| Compound | Space group | System | Functional | Remark | Result | observed |
|---|---|---|---|---|---|---|
| TiNbCo4 | Pmma | 2 + 2 superlattice | r²SCAN | doubtful | ΔEf -0.16 eV per atom | - |
| CaLaSe2 (calcium lanthanum selenide) | P4/mmm | - | GGA-PBEsol | - | V/N 26.4 Å³ per atom | - |
| AgInSeS | Pc | 2 + 2 superlattice | GGA-PBEsol | - | ΔEf -0.33 eV per atom | - |
| SnSeS | P3m1 | 3 + 3 superlattice | HSE06+D3 | - | V/N 25.0 Å³ per atom | - |
| intermetallic HfZrAl | C2/m | superlattice, 2/2 stacking | r2SCAN+SOC | doubtful: it includes the strain energy of another functional's geometry | ΔEf -0.29 eV per atom | - |
| intermetallic NbAg | Cmme | - | vdW-DF2 | doubtful: it includes the strain energy of another functional's geometry | ΔEf 0.17 eV per atom | - |
| intermetallic PdCd4Au2 | P-4m2 | - | r²SCAN | - | D_calc 11.25 g/cc; mean NN distance 2.866 Å; unit cell dimension a 4.044 Å; unit-cell parameter c 8.572 Å; mean bond length at the Cd site for 8-fold coordination 2.909 Å | - |
| HfNiAuSi2 (hafnium nickel gold silicide) | I-4m2 | - | r2SCAN-L | - | near-Fermi-level density of states (DOS, window half-width ≈ 0.4 eV) 0.347 states/eV per atom | - |
| LaCoGe3 (lanthanum cobalt germanide) | I4mm | - | TASK | - | calculated energy band gap 0.00 eV | band gap 0 eV (a metal, no gap) |
| Ni2AsSe2 | - | two-dimensional crystal, 180°-twisted bilayer, Se-on-As stacking | LDA | - | work function Φ 5.39 eV | - |
| YScTi4Co2 | Pm | 1 + 1 superlattice | MS-PBEl | doubtful: it includes the strain energy of another functional's geometry | ΔEf -0.12 eV per atom | - |
| Ba2TaNbO6 (barium tantalum niobium oxide) | P4/mmm | superlattice, 1/1 stacking | PBEsol+DMFT | - | maximum long-time d-shell magnetic moment in the paramagnetic phase 0.360 Bohr magnetons; instantaneous d-shell moment (maximum over sites) 1.572 Bohr magnetons; m*/m_band 1.286 | - |
| intermetallic SrZnIn2Pb | I4mm | - | r²SCAN | - | near-Fermi-level density of states (DOS, window half-width ≈ 0.4 eV) 0.301 states/eV per atom | - |
| Ge3SSeTe | Imm2 | - | M06-SX | - | calculated energy band gap 0.40 eV | - |
| intermetallic AgAuIn4 | P-3m1 | superlattice, 2/2 stacking | GGA-PBEsol | - | ΔEf -0.05 eV per atom | - |
| Ta6AlGa | Amm2 | 1 + 1 superlattice | optB86b-vdW | - | near-Fermi-level density of states (DOS, window half-width ≈ 0.4 eV) 0.600 states/eV per atom | - |
| intermetallic MgZrCo2Ni2 | Imm2 | superlattice, 1/1 stacking | HSE | doubtful: it includes the strain energy of another functional's geometry | ΔEf -0.25 eV per atom | - |
| Mn4Al2InGa | P4/mmm | 2 + 2 superlattice | r²SCAN | - | calculated energy band gap 0.00 eV | - |
| intermetallic TiTaNbCo | F-43m | - | r2SCAN+rVV10 | - | near-Fermi-level density of states (DOS, window half-width ≈ 0.4 eV) 0.958 states/eV per atom | - |
| ZrNbMo2SiGe | Pm | superlattice, 1/1 stacking | r²SCAN | - | V/N 16.5 Å³ per atom | - |
| CrMnO4 (chromium manganese oxide) | Cmcm | - | HSE | not the ground state | largest local spin magnetic moment μ_spin 4.377 Bohr magnetons | - |
| Ga2AlInPAs3 | Pm | superlattice, 1/1 stacking | r2SCANh | - | calculated energy band gap 1.56 eV | - |
| intermetallic Cu10InPb | Pmmm | - | HSE | - | near-Fermi-level density of states (DOS, window half-width ≈ 0.4 eV) 0.217 states/eV per atom | - |
| SrY2Se4 (strontium yttrium selenide) | P2/m | - | r²SCAN | - | V/N 30.4 Å³ per atom | - |